DFT results

We ran r2SCAN on Th [Fm-3m] and found that its V/N is 32.4 A^3/atom. As measured, it has a volume of 32.86 Å³/atom (diffraction).
When indium replacing tin in Heusler SnMnNi<sub>2</sub> [Fm-3m] (x_In = 25%) is calculated with PBEsol, the electronic density of states near the Fermi level (within about 0.4 eV) is 0.657 states/eV per atom, the spin polarisation of the electronic states near the Fermi level is -30.05 %, the net μ<sub>spin</sub> per cell is 16.29 μ_B and the max. atomic spin moment m<sub>s</sub> is 3.491 μ_B.
When the (10-10) surface of CoZnTe2 [P-3m1] (3.6 Å film) is calculated with PBEsol, the electronic density of states near the Fermi level (within about 0.2 eV) is 1.173 states/eV per atom.
We ran r2SCAN on a (100) slab of barium monosilicide (BaSi) [Cmcm] (slab thickness = 4.9 Å) and found that its avg. NN distance r<sub>NN</sub> is 2.803 angstrom, its distance between the top and bottom atomic planes of the slab is 3.398 angstrom and its minimum distance between any two atoms is 2.419 angstrom.
We ran PBEsol on antimony replacing titanium in SnTiSrBaO<sub>6</sub> [I-4] (site fraction 1/4) (remark: doubtful) and found that its ΔE<sub>sub</sub> is 6.35 eV.
We ran PBE on GaAl5PSb5 [Pm] and found that its mass density is 4.109 g/cm^3, its avg. NN distance r<sub>NN</sub> is 2.590 angstrom, its cell length a is 7.479 angstrom, its cell length b is 4.318 angstrom, its lattice constant c is 10.56 angstrom and its conventional unit cell angle β is 90.03 degrees.
We ran PBE on a neutral Ir vacancy in IrPt7 [Cmmm] (32-atom cell, Pt-rich) (remark: doubtful: it includes the strain energy of another functional's geometry) and found that its formation enthalpy is 0.58 eV.
When a (110) slab of calcium metavanadate (CaV<sub>2</sub>O<sub>6</sub>) [C2/m] (slab thickness = 6.9 Å) is calculated with r2SCAN, the IP is 7.77 eV.
When a (10-10) film of ZnTe (about 11 Å thick) is calculated with LDA, the conduction band minimum below the vacuum level is 4.03 eV.
When a sheet of Bi2OS2 is calculated with PBE0@PBE, the theoretical widest band gap in the vicinity of the Fermi level is 2.059 eV and the theoretical ε(lowest unoccupied) − ε(highest occupied) is 2.059 eV.
When a neutral B vacancy in cristobalite-type BPO4 [I-4] (30-atom cell) is calculated with PW91, the net μ<sub>spin</sub> per cell is 3 μ_B and the max. atomic spin moment m<sub>s</sub> is 0.586 μ_B.
We ran PBE on the EuCa (11-20) surface [P-6m2] (slab thickness = 9.7 Å) and found that its workfunction is 2.68 eV.
When the (110) surface of orthorhombic tridymite (SiO2) [C2221] (4.4 Å film) is calculated with LDA, the conduction band minimum below the vacuum level is 3.17 eV. Measurements on SiO2 (phase not stated) find an electron affinity of 0.9 eV.
We ran PBEsol on a neutral boron-on-nitrogen antisite in boron nitride (BN) [Cmc2<sub>1</sub>] (-3% biaxial strain in the (10-10) plane, 32-atom supercell) and found that its average outward displacement of the defect's nearest neighbors is 0.093 angstrom and its displacement d<sub>max</sub> of the most displaced host atom is 0.158 angstrom.
We ran r2SCAN on a 2D form of orthorhombic tin selenide [Pnma] (number of layers: 3) and found that its IP is 4.53 eV. In experiments on SnSe (orthorhombic (GeS-type, Pnma)), the ionisation energy is 4.92 eV ((100) face, XPS secondary cut-off).
We ran PBE on the BiNaO<sub>2</sub> (001) surface [P2<sub>1</sub>/m] (slab thickness = 19.4 Å) (remark: doubtful: the cells may differ in a second way, such as a distortion that only some of them made, so their differences needn't come from the stated change) and found that its E<sub>surf</sub> is -0.46 J m-2.